First-principles data

Compound, Space group, Case, Functional, Remark, Result, measured
orthorhombic TiW, "Cmmm, No. 65", -, r2SCAN, -, electronic DOS in a window of about ±0.2 eV centered on the Fermi energy 1.312 states/eV per atom; average Fermi velocity 4.155 10⁵ m/s, -
Ge2SSe, Pmn21, -, PBE, -, directionally averaged hole effective mass (harmonic mean) 0.306 m_0, -
antiperovskite Ca3PbO, Pm-3m, -, PBEsol, -, bulk modulus 57 GPa, -
wurtzite CdTe, P63mc, +1% uniaxial strain along [1-100], PBE, without LO-TO splitting, maximum zone-center phonon frequency (no LO-TO splitting) 138 cm⁻¹, unstrained CdTe (F-43m): highest zone-centre phonon 141 cm⁻¹ (Raman scattering)